Computed values

With revTPSS, we obtain for NiRb2BrCl2I (Amm2, orthorhombic) a calculated bandgap energy of 0.59 eV.
Calculations on MoCo4Ta5 (P4/mmm, tetragonal) with HISS yield a calculated bandgap energy of 0.00 eV.
Calculations on CoScNa2O4 (P2/m, monoclinic) with optB88-vdW yield a calculated bandgap energy of 0.59 eV.
Calculations on Sn3Mg4 (Immm, orthorhombic) (sheared by +5.4% between the [100] and [010] axes) with r2SCAN+SOC yield a calculated bandgap energy of 0.00 eV.
Calculations on ZnYSb (P6_3/mmc, hexagonal) with HISS yield a calculated bandgap energy of 0.00 eV.
With r²SCAN, we obtain for Be4MgSSe4 (R3m, rhombohedral) a calculated bandgap energy of 2.61 eV.
Calculations on CuTlSe (P6_3/mmc, hexagonal) (at the lattice parameters of KCuSe) with HSE12 yield a calculated bandgap energy of 0.69 eV. As measured, CuTlSe (P4/nmm) has a band gap of 0.56 eV (polycrystal, doped, Arrhenius fit of Hall carrier density).
With HSEsol, we obtain for FeTaN4 (P2_12_12, orthorhombic) (at the lattice parameters of FeRuN4) a calculated bandgap energy of 0.00 eV.